{"formula": "Pd3Te2", "sg": "Cmcm", "case": "(110) surface, 14.8 Å film", "xc": "DFT (r2SCAN)", "electron work function [eV]": 4.74}
{"formula": "Hf2MnB2", "sg": "P4/mbm", "case": "Re at the Mn position (Re_Mn), 1 of 6 replaced", "xc": "HSEsol", "near-Fermi-level density of states (DOS, window half-width ≈ 0.4 eV) [states/eV per atom]": 0.249}
{"formula": "zirconium disulphide (ZrS2)", "sg": "R-3m", "case": "2D sheet, 2 layers thick", "xc": "N12", "average electron effective mass [m_e]": 0.52}
{"formula": "YInSe3", "sg": "R3c", "case": "(11-20) surface, 14.1 Å film", "xc": "vdW-DF-C09", "VBM depth below vacuum [eV]": 5.69}
{"formula": "MnFe2PdNi2", "sg": "P4/mmm", "case": "(110) surface, 7.4 Å film", "xc": "r²SCAN+rVV10", "magnetic moment [μ_B/atom]": 1.98}
{"formula": "BaSr4Ca4", "sg": "I4/mmm", "xc": "DFT (r2SCAN)", "cell length a [angstrom]": 12.48, "c-axis length [angstrom]": 5.929}
{"formula": "Ga5NP3As", "sg": "R3m", "case": "(11-20) surface, 3.8 Å film", "xc": "DFT (PBEsol)", "VBM depth below vacuum [eV]": 5.71}
{"formula": "PbCdSnTe3(010) surface", "sg": "Imm2", "case": "film 6.3 angstroms in thickness", "xc": "DFT (r2SCAN)", "VBM depth below vacuum [eV]": 4.41}
{"formula": "NaLa2TlTe4", "sg": "P2/m", "case": "neutral missing Tl atom (v_Tl), 32-site supercell, all Δμ = 0 relative to the elemental phases", "xc": "DFT (r2SCAN)", "formation enthalpy [eV]": 1.66}
{"formula": "Pd5Ni(110) surface", "sg": "P4/mmm", "case": "film 3.8 angstroms in thickness", "xc": "DFT (r2SCAN)", "surface energy σ [J/m2]": 1.80}
{"formula": "Ga4AlSb5", "sg": "I-4m2", "case": "(100) surface, 4.3 Å film", "xc": "DFT (r2SCAN)", "VBM depth below vacuum [eV]": 5.11}
{"formula": "A15 Mo3Pt", "sg": "Pm-3n", "case": "Co at the Pt position (Co_Pt), 1 of 8 replaced", "xc": "vdW-DF-cx", "remark": "doubtful: it includes the strain energy of another functional's geometry", "substitution energy [eV]": 0.81}
{"formula": "GeHfO3(11-20) surface", "sg": "R3m", "case": "film 5.8 angstroms in thickness", "xc": "DFT (PBEsol)", "E_vac − E_CBM [eV]": 2.72}
{"formula": "BaAgGa3", "sg": "I4mm", "xc": "HSEsol", "near-Fermi-level density of states (DOS, window half-width ≈ 0.2 eV) [states/eV per atom]": 0.360}
{"formula": "ZnSnSi2O7", "sg": "C2/c", "case": "Ga substituting for Zn, 1 in 4", "xc": "hybrid DFT (HSE06)", "calculated maximum bandgap in the neighbourhood of the Fermi energy [eV]": 2.753, "calculated HOMO-LUMO gap [eV]": 1.153, "total spin moment per cell [Bohr magnetons]": 1, "maximum atom-resolved spin moment [Bohr magnetons]": 0.228}
{"formula": "KZn4P3", "sg": "R-3m", "case": "Hg at the Zn position (Hg_Zn) (4-fold site), 1 of 16 replaced", "xc": "r²SCAN+D4+SOC", "remark": "doubtful: it includes the strain energy of another functional's geometry", "substitution energy [eV]": 0.90}
{"formula": "PtSeTe", "sg": "C2/m", "case": "neutral Te on the Se site (Te_Se) (site 2 of 2), 36 atoms/cell", "xc": "r²SCAN+D3(BJ)", "near-Fermi-level density of states (DOS, window half-width ≈ 0.4 eV) [states/eV per atom]": 0.317}
{"formula": "Hf2ZrTiSe8", "sg": "P1", "case": "Sb at the Se position (Sb_Se) (site 4 of 8), 1 of 16 replaced", "xc": "PET-OMat-S+D3(BJ) (machine-learned potential)", "substitution energy [eV]": 2.36}
{"formula": "Pt7Ag5", "sg": "Cm", "case": "Fe at the Pt position (Fe_Pt) (site 5 of 7), 1 of 21 replaced", "xc": "DFT (PBEsol)", "near-Fermi-level density of states (DOS, window half-width ≈ 0.4 eV) [states/eV per atom]": 0.814, "spin polarisation in the vicinity of the Fermi level [%]": -4.98, "maximum atom-resolved spin moment [Bohr magnetons]": 3.238}
{"formula": "DyTiGe", "case": "(001) film, about 8 Å thick, with Sc for the outermost Dy", "xc": "hybrid DFT (HSE06)", "magnetic moment [μ_B/atom]": 0.33}
{"formula": "ZrWMo2S8", "sg": "P3m1", "case": "Bi at the Zr position (Bi_Zr), 1 of 4 replaced", "xc": "rev-vdW-DF2", "near-Fermi-level density of states (DOS, window half-width ≈ 0.4 eV) [states/eV per atom]": 0.147}
{"formula": "1T'-tungsten(IV) telluride", "sg": "P2_1/m", "case": "2D sheet, 1-layer", "xc": "rev-vdW-DF2", "electron work function [eV]": 4.69, "experiment": "WTe2 (Pmn21): work function 4.9 eV ((001) face, laser ARPES)"}
{"formula": "BaGaAl", "sg": "P3m1", "case": "neutral Ba interstitial (Ba_i), 54 atoms/cell", "xc": "N12", "near-Fermi-level density of states (DOS, window half-width ≈ 0.4 eV) [states/eV per atom]": 0.699}
{"formula": "D022 NbPd3", "case": "Ga at the Nb position (Ga_Nb), 1 of 9 replaced", "xc": "DFT (PBEsol)", "substitution energy [eV]": 0.03}
{"formula": "Sc3CuZn3Si2", "sg": "P-62m", "xc": "DFT (PBEsol)", "reflectance at 589 nm [%]": 56.13, "589 nm refractive index": 3.879, "589 nm extinction coefficient": 3.401, "193 nm refractive index": 1.197, "193 nm extinction coefficient": 2.535}
{"formula": "2H-YCuO2", "case": "H at the O position (H_O), 1 of 16 replaced", "xc": "DFT (r2SCAN)", "substitution energy [eV]": 5.79}
{"formula": "MgY4Ga3", "sg": "P4/mmm", "case": "Ag at the Mg position (Ag_Mg), 1 of 4 replaced", "xc": "DFT-LDA", "near-Fermi-level density of states (DOS, window half-width ≈ 0.4 eV) [states/eV per atom]": 0.606}
{"formula": "Ir5Rh4", "sg": "I4/mmm", "xc": "DFT (PBEsol)", "elastic constant C33 [GPa]": 567.6, "elastic constant C44 [GPa]": 251.2, "polycrystalline Poisson's ratio ν (Hill average)": 0.247, "isotropic aggregate V_P [km/s]": 5.860, "isotropic aggregate V_S [km/s]": 3.398, "Debye temperature derived from elastic moduli [K]": 468.2}
{"formula": "ordered Al0.5In1.5O3", "sg": "Imm2", "xc": "DFT (PBEsol)", "formation energy per atom [eV/atom]": -1.77}
{"formula": "Ta4Mn(110) surface", "sg": "I4/m", "case": "film 15.3 angstroms in thickness", "xc": "MACE-MPA-0 (machine-learned potential)", "surface energy σ [J/m2]": 2.40}
{"formula": "Y8FeGa2(110) surface", "sg": "C2/m", "case": "film 9.5 angstroms in thickness", "xc": "hybrid DFT (HSE06)", "electron work function [eV]": 3.11}
{"formula": "Sc2HfIn3", "sg": "P4/mmm", "xc": "DFT (PBEsol)", "volume per atom [A^3/atom]": 21.2}